First-principles data

Q: What does HSE06 hybrid DFT give for K$_{6}$Na$_{3}$AlSb$_{4}$ [P6$_{3}$/mmc]?
A: The calculated E$_{g}$ (direct) is 1.47 eV.

As measured, Sr2FeTaO6 (alloy, Pnma) has a band gap of 2.08 eV (nanostructure, diffuse reflectance).
Task: estimate the HSE06 hybrid DFT result for Sr$_{2}$FeTaO$_{6}$ [C2/m].
Answer: calculated E$_{g}$ (direct) 3.67 eV

Q: What does HSE06 hybrid DFT give for Ba$_{3}$Y$_{2}$O$_{6}$ [I4/mmm]?
A: The calculated E$_{g}$ (direct) is 3.99 eV, the calculated band gap in the presence of spin-orbit coupling is 3.99 eV, the volumetric mass density is 5.57 g/cc and the E$_{hull}$ (compound itself excluded from the hull) is 46 meV per atom.

Q: What does HSE06 hybrid DFT give for RuGa$_{2}$ [Fddd]?
A: The calculated E$_{g}$ (direct) is 1.50 eV.

Task: estimate the HSE06 hybrid DFT result for MgZrN$_{2}$ [P6$_{3}$/mmc].
Answer: calculated E$_{g}$ (direct) 2.07 eV and calculated band gap in the presence of spin-orbit coupling 1.09 eV

As measured, SrAl2O4 (P21) has a band gap of 6.5 eV.
Task: estimate the HSE06 hybrid DFT result for SrAl$_{2}$O$_{4}$ [P2$_{1}$].
Answer: calculated E$_{g}$ (direct) 6.02 eV, volumetric mass density 3.55 g/cc and E$_{hull}$ (compound itself excluded from the hull) -11 meV per atom

Q: What does HSE06 hybrid DFT give for Ca(SCN)$_{2}$ [C2/c]?
A: The calculated E$_{g}$ (direct) is 4.73 eV.

Task: estimate the HSE06+D3 result for kesterite Cu$_{2}$BeSnSe$_{4}$.
Answer: calculated E$_{g}$ (direct) 1.43 eV, calculated band gap in the presence of spin-orbit coupling 1.35 eV, volumetric mass density 5.72 g/cc and E$_{hull}$ (compound itself excluded from the hull) -7 meV per atom

Task: estimate the HSE06 hybrid DFT result for HgCdTeSe [Cc].
Answer: calculated E$_{g}$ (direct) 0.66 eV and calculated band gap in the presence of spin-orbit coupling 0.46 eV

Task: estimate the HSE06 hybrid DFT result for C$_{6}$H$_{5}$N$_{3}$ [P2$_{1}$/m].
Answer: calculated E$_{g}$ (direct) 3.92 eV

Measurements on AgIn5Se8 (P-42m) find a band gap of 1.1 eV (polycrystal, UV-vis absorption edge).
Task: estimate the HSE06 hybrid DFT result for AgIn$_{5}$Se$_{8}$ [P$\bar{4}$2m].
Answer: calculated E$_{g}$ (direct) 1.25 eV and calculated band gap in the presence of spin-orbit coupling 1.17 eV

Task: estimate the HSE06 hybrid DFT result for SrPt(PO4)2 [C2/m].
Answer: calculated E$_{g}$ (direct) 3.82 eV